Calculated properties

Formula	Symmetry	Case	measured	Theory	Volume [Å³ per atom]
FeCoB2	No. 11	+0.75% uniaxial strain parallel to [010]	-	PBE	7.9
ZrNbCN	No. 123	-	-	WC	11.6
zinc-blende InP	F-43m	-	volume 25.27 Å³/atom (diffraction)	PBEsol	25.3
TiWN	No. 8	-	-	PET-MAD-S 1.6 (machine-learned potential)	12.0
Pb2FeNbO6	No. 225	spin-polarized, FM	-	PBEsol	11.8
TaW7N8	No. 42	-	-	PBEsol	10.2
HfZrNb2N4	No. 25	(001) plane strained biaxially by +1%	-	r²SCAN	11.4
rock-salt SnTe	Fm-3m	-	volume 31.11 Å³/atom (diffraction)	PBEsol	31.0
rhombohedral BiFeO3	No. 161	-	volume 12.36 Å³/atom (296 K, diffraction)	PET-OMat-S (machine-learned potential)	12.9
tetragonal WO3	No. 130	-	volume 13.74 Å³/atom (diffraction)	PBEsol	13.6
YScGa2O6	No. 146	-	-	MACE-MPA-0 (machine-learned potential)	11.7
SrTaSbO6	No. 216	-	-	PBE	14.1
Ga2AlBP4	No. 6	(001) plane strained biaxially by -1.5%	-	RPBE+D3	18.0
RuCo	P3m1	-1% biaxial strain in the (0001) plane	-	MACE-MPA-0 (machine-learned potential)	12.4
TiTaTe4	No. 164	-3% uniaxial strain parallel to [11-20]	-	PBE+D3(BJ)	24.8
MoWTe4	C2/m	-	-	rVV10	26.6
Ba2CdAs2	No. 36	-	volume 32.18 Å³/atom (150 K, diffraction)	MACE-MPA-0 (machine-learned potential)	33.5
ordered MgS0.25Te0.75	No. 115	(001) plane strained biaxially by +0.75%	-	PBE	31.3
NbSe2	No. 166	-	NbSe2 (P-6m2): volume 21.56 Å³/atom (diffraction)	GFN1-xTB (tight binding)	17.4
NaSi	No. 221	-	NaSi (C2/c): volume 24.23 Å³/atom (293 K, diffraction)	vdW-DF-cx	20.6
alpha-K2CO3	No. 194	+1.5% uniaxial strain parallel to [0001]	unstrained K2CO3 (P21/c): volume 15.66 Å³/atom (diffraction)	SevenNet-0+D3(BJ) (machine-learned potential)	16.7
Si4Ge3C	P-43m	+1.5% biaxial strain in the (001) plane	-	GFN1-xTB (tight binding)	19.8
Ru3Co2Ga5	No. 166	(0001) plane strained biaxially by +1.5%	-	PBE	13.4
Li4Rh2MgPb	R3m	-	-	MACE-MPA-0 (machine-learned potential)	16.1
NiPd	No. 166	-	-	EAM (force field)	13.2
layered perovskite Sr2RuO4	-	(001) plane strained biaxially by +0.8%	unstrained Sr2RuO4 (I4/mmm): volume 13.60 Å³/atom (diffraction)	PBE	14.0
rock-salt YS	Fm-3m	-	volume 20.65 Å³/atom (diffraction)	PW91	21.1
TiTaO4	No. 115	-	-	MACE-MPA-0 (machine-learned potential)	10.5
AuCu3Sn4	No. 5	(001) plane strained biaxially by +1%	-	r²SCAN	19.9
Sn3SiC4	P-43m	-	-	optB86b-vdW	14.7
SrI2	Pnma	-1.5% uniaxial strain along [100]	unstrained SrI2 (Pnma): volume 42.38 Å³/atom (diffraction)	PBE	44.7
ordered GaSb0.75As0.25	No. 160	-	-	SevenNet-0 (machine-learned potential)	28.4